Calculated properties

Compound	Space group	Case	Functional	Remark	Result	expt.
calcium chromium chloride (CaCrCl<sub>5</sub>)	C2/c	no spin	PBE	doubtful: it includes the strain energy of another functional's geometry	energy relative to the FM-initialized state 2034 meV per Cr atom	-
MnZn<sub>3</sub> intermetallic	Pm-3m	-	PBEsol	not the ground state	magnetic moment 0.6 μB per atom	-
niobium titanium silicide (NbTiSi<sub>4</sub>)	F222	at 2.5 GPa	PBE	-	mean density of states in a window of roughly ±0.2 eV centred on E<sub>F</sub> 0.257 states/eV per atom	-
WReTe4	P21/m	-	r2SCAN	-	mean density of states in a window of roughly ±0.4 eV centred on E<sub>F</sub> 0.392 states/eV per atom	-
TaNb4N5	Amm2	-0.8% biaxial strain in the (001) plane	r2SCAN	-	computed E<sub>gap</sub> 0.0 eV	-
Mo2Al3	I4/mmm	-	PBE	-	C<sub>33</sub> 252.2 GPa; C<sub>44</sub> 93.27 GPa; unscreened plasma energy averaged over polarisation directions 4.182 eV; in-plane Drude plasma frequency 4.389 eV; c-axis unscreened plasma energy 3.734 eV; direction-averaged ρλ 12.79 10⁻¹⁶ Ω m²	-
SiO<sub>2</sub> (silicon(IV) oxide)	I4<sub>1</sub>/amd	-	vdW-DF-C09	-	C<sub>33</sub> 338.9 GPa; C<sub>44</sub> 151.0 GPa	-
cobalt palladium nickel silicide (CoPdNi<sub>2</sub>Si<sub>8</sub>)	Cm	+1.6% biaxial strain in the (001) plane, other dimensions held	PBEsol	-	computed E<sub>gap</sub> 0.0 eV	-
B1 indium monoarsenide	-	-	PBE	-	volume 24 Å3/atom	InAs (F-43m): volume 27.79 Å³/atom (diffraction)
sillimanite (Al2SiO5)	Pnma	+2% uniaxial strain along [001]	rigid-ion Morse (force field)	-	E<sub>strain</sub> 3.119 meV per atom; uniaxial stress σ (positive in tension) 5.015 GPa	-
hafnium tin sulfide (HfSn<sub>3</sub>S<sub>8</sub>)	R-3m	-1.5% uniaxial strain along [1-100], other dimensions held	PBE	-	hole effective mass m<sub>h</sub>* harmonically averaged over directions 0.938 m_e; E<sub>strain</sub> 1.399 meV per atom; uniaxial stress σ (positive in tension) -1.151 GPa	-
ZnV<sub>2</sub>O<sub>6</sub> (zinc metavanadate)	C2	-	HSE06+D3(BJ)	-	computed E<sub>gap</sub> 4.1 eV	optical gap 2.09 eV (from a Tauc plot for an indirect gap, at an unstated temperature, by diffuse reflectance, on a powder)
Sn7Ge3Si2	P3m1	-2.4% uniaxial strain along [1-100], other dimensions held	GFN1-xTB (tight binding)	-	E<sub>strain</sub> 4.404 meV per atom; uniaxial stress σ (positive in tension) -1.983 GPa	-
GeO<sub>2</sub> (germanium(IV) oxide)	R32	-	PET-OMat-S (machine-learned potential)	-	volume 19 Å3/atom	GeO2 (P42/mnm): volume 9.23 Å³/atom (diffraction)
vanadium selenide (VSe<sub>4</sub>)	C2/c	-	rev-vdW-DF2	-	volume 23 Å3/atom	-
SnSi<sub>2</sub>Ge<sub>3</sub>	I-4m2	-3% biaxial strain in the (001) plane	PBE	doubtful	E<sub>strain</sub> 17.40 meV per atom	-